* tetragonal ZrO₂ (space group P4₂/nmc), sheared by +4.5% between the [100] and [001] axes: r2SCAN+D3(BJ) (remark: without LO-TO splitting) top zone-centre optical mode 658 1/cm [observed: unstrained ZrO2 (tetragonal, P42/nmc): highest zone-centre phonon = 648 cm⁻¹ (powder, Raman spectroscopy)]